DFT-PBEsol gives ordered FeSe0.5Te0.5 (space group P-6m2, hexagonal) (under uniaxial strain of -3% in the [1-100] direction) a lattice parameter along the a axis of 3.803 Å, a length of lattice vector c of 4.974 Å, a volumetric mass density of 8.321 g/cm³, a mean nearest-neighbour (NN) spacing of 2.436 Å, a shortest Te–neighbor distance in the first coordination shell of 2.562 Å and a distance from tellurium to the furthest atom in its first coordination sphere of 2.583 Å.
PBE+U gives Eu6Pd7Al16 (space group Fm-3m, cubic) a formation energy from the elements of -0.60 eV per atom.
In experiments on unstrained LiNbO2 (P63/mmc), the volume is 9.66 Å³/atom (diffraction). PET-MAD-S 1.6 (machine-learned potential) gives layered lithium niobite ((11-20)-plane biaxial strain: +2%) a V/N of 9.9 Å3/atom.
B3LYP+D3(BJ)-ATM predicts that a sheet of In4TeSeS2 (remark: doubtful) has an ionization potential (IP) of 6.33 eV.
When Cu2O (Pn-3m) is measured, the volume is 12.97 Å³/atom (diffraction). DFT-PBEsol predicts that cuprite (cuprous oxide) has a V/N of 12.6 Å3/atom.
DFT-PBE predicts that hexagonal yttrium oxide (space group P-3m1, trigonal) has a hole effective mass m_h* harmonically averaged over directions of 0.914 m_e.
SevenNet-l3i5 (machine-learned potential) predicts that SnPb3S4 (space group Pm) (remark: doubtful: it includes the strain energy of another functional's geometry) has a formation energy from the elements of -0.51 eV per atom.
optB86b-vdW predicts that Co2Ni2GeSi3 (space group Pm, monoclinic) ((001)-plane biaxial strain: -1.5%) has a V/N of 12.0 Å3/atom.
DFT-r2SCAN predicts that Sr3HfZr2O9 (space group P4/mmm, tetragonal) (under uniaxial strain of +1% in the [001] direction) has a V/N of 14.2 Å3/atom.
HSE06@PBE gives YGaAl2N4 (space group P-42m, tetragonal) (applied [110]–[001] shear of +5.4%) a calculated band-gap energy of 3.01 eV.
DFT-PBE gives SrMn2As2 (space group P-3m1, trigonal) ((0001)-plane biaxial strain: -1.6%) a calculated band-gap energy of 0.00 eV.
DFT-PBE gives LaAu3InAl (space group P2/m, monoclinic) a formation energy from the elements of -0.58 eV per atom.
DFT-HSE06 predicts that La2ScAlO6 (space group P4/mmm, tetragonal) (under 4.5 GPa) has a calculated minimum vertical band gap of 4.382 eV.
DFT-PBEsol predicts that alpha-manganese(III) oxide (space group Ia-3, cubic) (under uniaxial strain of -0.75% in the [001] direction) has a total magnetic moment per atom of 1.60 μB/atom.
PBE+D3(BJ) predicts that Au2In (space group P63/mmc, hexagonal) has an average DOS within approximately ±0.2 eV of the Fermi level of 0.264 states/eV per atom.
PET-MAD-S 1.6 (machine-learned potential) gives LiPdIn2 (space group Fm-3m, cubic) a formation energy from the elements of -0.52 eV per atom.
DFT (LDA) gives a sheet of ordered Cd0.75Zn0.25Br2 a mean nearest-neighbour (NN) spacing of 2.661 Å, a thickness between the outermost atoms of 3.203 Å, a lattice parameter along the a axis of 3.833 Å, a lattice parameter b of 13.34 Å and an average Br-site bond length (3 nearest neighbors) of 2.693 Å.
PBE+U gives CdFeTe3O8 (space group C2, monoclinic) a total magnetic moment per atom of 0.00 μB/atom.
SevenNet-0 (machine-learned potential) predicts that IrMoO5 (space group Amm2, orthorhombic) ((001)-plane biaxial strain: -0.8%) has a V/N of 13.6 Å3/atom.
DFT-PBEsol gives Sb3Al3N2As4 (space group P3m1, trigonal) a formation energy from the elements of 0.06 eV per atom.
DFT-PBE predicts that Co15In4Ge (space group P4/mmm, tetragonal) has a largest local magnetic moment (spin contribution) of 1.530 μ_B.
rSCAN gives a sheet of MoSeTe (+1.5% in-plane uniaxial strain perpendicular to the shortest lattice vector) (remark: doubtful) an ionization potential (IP) of 5.81 eV.
WC gives platinum monogermanide (space group P63mc, hexagonal) an average DOS within approximately ±0.2 eV of the Fermi level of 0.420 states/eV per atom and a mean Fermi speed of 3.925 10⁵ m/s.
DFT-HSE06 gives Hf2TiS3Se3 (space group Cm, monoclinic) ((001)-plane biaxial strain: -0.75%) a calculated minimum vertical band gap of 0.991 eV.